Simulation summary

Within GGA-PBEsol, the rhombohedral NiFe(11-20) surface [R-3m, No. 166] (thickness t = 6.2 Å) is found to have a work function of 4.36 eV.

Within r²SCAN, orthorhombic VNbO4 [Imm2, No. 44] is found to have a largest spin moment on one atom of 1.276 μB.

Within LDA, a nanosheet of monoclinic tungsten sulfoselenide [C2/m, No. 12] (2-layer stack) is found to have a calculated smallest direct gap of 1.490 eV. Measurements on WSeS (alloy, P63/mmc) find an optical gap of 1.77 eV (1 layer, micro-photoluminescence peak).

the tetragonal W2Mo(0 0 1) surface [I4/mmm, No. 139] (thickness t = 18.9 Å) was studied in r²SCAN, where its density of states within about 0.2 eV of the Fermi level equals 0.741 states/eV per atom.

monoclinic Ni2BiAsP2 [P2_1, No. 4] was studied in GGA-PBEsol, where its volume equals 16.0 Å³/atom.

Copper replacing zinc (Cu_Zn) in monoclinic Mg2CdZnO4 [Pm, No. 6] (substituted fraction x = 1/4) was studied in GGA-PBE, where its calculated widest gap near the Fermi level equals 0.233 eV and its calculated gap between filled and empty levels equals 0.233 eV.

monoclinic Mg6Sb3As [Cm, No. 8] was studied in PET-MAD-S 1.6 (machine-learned potential), where its volume equals 24.9 Å³/atom.

Within PET-OMAD-S (machine-learned potential), a neutral iridium vacancy (V_Ir) in hexagonal LaIr3Ge2 [P6/mmm, No. 191] (pure-element reservoirs, 36-atom supercell) is found to have a formation energy of 0.92 eV.

Within r²SCAN, the monoclinic KO3Cl(0 1 0) surface (thickness t = 8.4 Å) is found to have a mean distance to the nearest neighbour of 1.732 Å, a distance between the film's outermost nuclei of 7.776 Å and a shortest distance between two atoms of 1.477 Å.

Within PBEsol+D3, a neutral As vacancy in CuPt-ordered Ga2PAs [R3m] (28-atom cell) (remark: doubtful) is found to have a net spin moment of the cell of 0.000 μB and a largest spin moment on one atom of 0.000 μB.

the monoclinic W6C5(1 1 0) surface [C2/m, No. 12] (thickness t = 8.7 Å) was studied in GGA-PBEsol, where its surface energy equals 2.42 J/m2.

3R-tungsten disulfide [R3m, No. 160] was studied in HSE06@PBE, where its calculated band gap equals 1.35 eV. As measured, it has an optical gap of 2.07 eV (3R).

Within GGA-PBEsol, the (11-20) surface of MgPbO3 [R3c] (10.8 Å film) is found to have a calculated smallest direct gap of 0.893 eV.

the orthorhombic CoCuAl2(1 0 0) surface [Pmn2_1, No. 31] (thickness t = 4.1 Å) was studied in GGA-PBEsol, where its mean distance to the nearest neighbour equals 2.391 Å, its distance between the film's outermost nuclei equals 2.520 Å and its shortest distance between two atoms equals 2.372 Å.

orthorhombic AuTe2I [Pmma, No. 51] was studied in GGA-PBEsol, where its formation energy equals -0.18 eV/atom.

Within r²SCAN, trigonal Hf2S2SeTe [P3m1, No. 156] (remark: doubtful) is found to have a density of states within about 0.4 eV of the Fermi level of 0.176 states/eV per atom.

Within GGA-PBEsol, neutral antisite tellurium on the sulfur sublattice (Te_S) in trigonal Sn3STe2 [P-3m1, No. 164] (pure-element reservoirs, 24-atom supercell) is found to have a formation energy of 0.53 eV.

ZrTiO4 [I-4m2] was studied in GGA-PBE, where its lattice constant a equals 3.919 Å, its lattice constant c equals 10.25 Å, its density equals 4.285 g/cm³, its mean distance to the nearest neighbour equals 1.998 Å and its shortest distance between two atoms equals 1.985 Å. In the lab, ZrTiO4 (orthorhombic, Pbcn) shows a density of 5.15 g/cm³ (theoretical density from unit cell).

Within GGA-PBEsol, monoclinic HfMo2TiO8 [P2/m, No. 10] is found to have a mean distance from Mo to its 6 nearest neighbours of 2.009 Å.

monoclinic As15Te [C2/m, No. 12] (near pair) was studied in LAK (remark: doubtful: it includes the strain energy of another functional's geometry), where its interaction energy of the pair (negative for attraction) equals -0.301 eV.

rhombohedral ScInGaAlO6 [R3, No. 146] was studied in GW (G0W0@PBEsol), where its calculated band gap equals 4.81 eV.

A neutral gold vacancy (V_Au) in CsCl-type AuZn (calculated in a cell of 32 atoms) was studied in r²SCAN, where its mean outward shift of the defect site's first shell of neighbours equals -0.078 Å and its largest shift of a host atom equals 0.078 Å.

Within GGA-PBE, the orthorhombic PdAu2(0 0 1) surface [Cmcm, No. 63] (thickness t = 4.1 Å) (remark: doubtful) is found to have a density of states within about 0.2 eV of the Fermi level of 0.596 states/eV per atom.

trirutile-type magnesium tantalate was studied in GGA-PBEsol, where its lattice constant a equals 4.728 Å and its lattice constant c equals 9.182 Å. In the lab, it shows a = 4.713, c = 9.187 Å (trirutile).

Within GGA-PBE, a (11-20)-cut slab of AuAg (around 9 Å thick, {110} surface in the parent cubic setting) is found to have a calculated band gap of 0.00 eV.

Within GGA-PBEsol, monoclinic Li3Al2GaO6 [C2/m, No. 12] is found to have a density of 4.265 g/cm³, a mean distance to the nearest neighbour of 1.866 Å, a lattice constant a of 8.529 Å, a lattice constant b of 4.080 Å, a lattice constant c of 5.543 Å and a β of the conventional cell of 103.9 °.

the monoclinic rubidium germanium chloride(1 0 0) surface [P2_1/m, No. 11] (thickness t = 21.9 Å) was studied in GGA-PBE (remark: doubtful: it includes the strain energy of another functional's geometry), where its surface energy equals 0.07 J/m2.

Within GGA-PBEsol, the orthorhombic niobium(V) oxide(0 1 0) surface [Pmmn, No. 59] (thickness t = 12.9 Å) is found to have a surface energy of 0.72 J/m2.

Within MACE-MPA-0 (machine-learned potential), orthorhombic PZT 50/50 [Amm2, No. 38] is found to have a lowest optical phonon at the zone centre (negative if imaginary) of 36.83 cm⁻¹.

Within HSE06@PBE, the tetragonal calcium tungstate(0 0 1) surface (thickness t = 11.5 Å) is found to have a calculated band gap of 5.78 eV.

A neutral palladium vacancy (V_Pd) (next to 6 Pd and 6 Pt) in trigonal PtPd2 [P-3m1, No. 164] (24-atom supercell, Pd-rich conditions) was studied in GGA-PBE, where its formation energy equals 0.87 eV.

Within r²SCAN, Hf substituting for Ba in BaCuZnAs2 [I-4m2] (1 in 5) is found to have a density of states within about 0.4 eV of the Fermi level of 0.294 states/eV per atom.